Simulation summary

DFT-PBE predicts that AuAgPb2 [Fm-3m, #225] has a C44 of 12.00 GPa and a VRH Poisson's ratio of 0.447. DFT-PBEsol gives Mg3Ge2O7 [Cmc21] an atomic volume of 10 Å³/atom. DFT (r2SCAN) predicts that CuS [P42/mmc, #131] has a D(E) averaged from about 0.2 eV below to about 0.2 eV above EF of 0.385 states/eV per atom and a ⟨vF⟩ of 6.324 10⁵ m/s. DFT-PBE predicts that ErHo7FeCd3 [P63mc, #186] has an E_f of -0.2 eV/atom. DFT (r2SCAN) predicts that AlNbCo6 [P4/mmm, #123] (remark: doubtful: it includes the strain energy of another functional's geometry) has an E_f of -0.1 eV/atom. PET-OMat-S (machine-learned potential) predicts that Mg5HgSTe5 [Cm, #8] has a compression modulus of 36 GPa. DFT-PBE gives Rb2MnTe2 [Ibam, #72] ((001)-plane biaxial strain: -0.75%) an atomic volume of 40 Å³/atom. As measured, unstrained Rb2MnTe2 (Ibam) has a volume of 39.08 Å³/atom (diffraction). HSE06@PBE gives nitratine (NaNO3) a calculated smallest direct gap of 5.479 eV. HSE03 predicts that a sheet of PbSe (on the lattice of SnSe) has an ionisation energy of 4.3 eV. DFT (r2SCAN) gives AlB2-type HfB2 [P6/mmm] (-0.8% uniaxial strain along [0001]) an average transverse strain of 0.146 %. GFN1-xTB (tight binding) gives NbW3S8 [Pmm2] a D(E) averaged from about 0.4 eV below to about 0.4 eV above EF of 0.357 states/eV per atom. DFT-PBEsol gives CaF2-type PtAl2 a lattice parameter along the a axis of 5.905 Å, a ρ of 8.034 g cm⁻³ and a ⟨dNN⟩ of 2.557 Å. Experiment gives it a = 5.92 Å (cF12) and a density of 7.963 g/cm³ (X-ray). DFT (r2SCAN) gives MgZn2Te3 [P3m1] (-0.8% biaxial strain in the (11-20) plane) an atomic volume of 30 Å³/atom. PBE+D3 gives GaAlAsSb [P3m1] (on the lattice of GaAlPSb) a compression modulus of 74 GPa. DFT (LDA) gives a two-dimensional crystal of InTe an EA of 3.9 eV. DFT-PBEsol gives monoclinic ZrO2 [P21/c] (-4.5% biaxial strain in the (001) plane) a calculated band gap Eg of 3.9 eV. When unstrained ZrO2 (monoclinic, P21/c) is measured, the band gap is 5.83 eV (direct). hybrid DFT (HSE06) gives ZrSi3O8 [Immm, #71] a calculated band gap Eg of 5.0 eV. DFT-PBEsol gives ordered GaAs0.8Sb0.2 [Cm, #8] an atomic volume of 24 Å³/atom. SevenNet-l3i5 (machine-learned potential) gives AgBaLaTeO6 [F-43m] (remark: without LO-TO splitting) an ω_max(Γ) of 662 cm⁻¹. DFT-PBE gives BaNi2GeSi [I4mm, #107] a D(E) averaged from about 0.2 eV below to about 0.2 eV above EF of 0.581 states/eV per atom. r2SCAN+rVV10 gives Ni3In2Bi2 [C2/m, #12] ((100)-plane biaxial strain: +4.5%) a D(E) averaged from about 0.2 eV below to about 0.2 eV above EF of 0.569 states/eV per atom. DFT-PBE gives ordered PbHf0.5Ti0.5O3 [Fm-3m, #225] an E_f of -2.4 eV/atom. DFT-PBEsol gives ordered AlP0.8As0.2 [I-4, #82] a C13 of 63.93 GPa, a C33 of 123.8 GPa, a C44 of 57.93 GPa, a VRH Poisson's ratio of 0.275, a Vickers hardness (empirical model) of 6.710 GPa and a longitudinal wave speed cL in a polycrystal of 7.352 km/s. SCAN predicts that Si5C3Ge2 [I-4m2] (+0.8% biaxial strain in the (001) plane) has a D(E) averaged from about 0.2 eV below to about 0.2 eV above EF of 0.187 states/eV per atom. DFT (LDA) predicts that Sr6PbSnO2 [P4/mmm, #123] (-2% [100] uniaxial strain) has an atomic volume of 25 Å³/atom. DFT-PBE predicts that Co6CrGe6 [P6/mmm, #191] has an atomic volume of 13 Å³/atom. DFT-PBE predicts that Co2Ir2NiCu3 [P1, #1] ((001)-plane biaxial strain: +1.6%) has a magnetization M of 0.6 Bohr magnetons per atom. DFT (LDA) gives Sn [P63/mmc, #194] an atomic volume of 33 Å³/atom. Measurements on Sn (I41/amd) find a volume of 27.05 Å³/atom (diffraction). DFT-PBEsol predicts that MgC2 [I4/mmm, #139] has a softest optical mode frequency at q = 0 (negative if unstable) of 170.2 cm⁻¹, a mean high-frequency relative permittivity of 4.615, a static refractive index n(0) averaged over directions of 2.148 and an extraordinary minus ordinary refractive index of 0.377. DFT (r2SCAN) predicts that In7AlP8 [P-42m] (remark: doubtful) has an E_f of -0.4 eV/atom. DFT-PBE gives L10 PtZn [P4/mmm, #123] ((001)-plane biaxial strain: +0.5%) an ε⊥ (normal to the (001) plane) of -0.759 %. DFT (r2SCAN) predicts that Pb3SSe2 [C2/m] (+3.6% biaxial strain in the (001) plane) has a largest Se–ligand distance in the first coordination shell of 3.139 Å and an ε⊥ (normal to the (001) plane) of -3.747 %.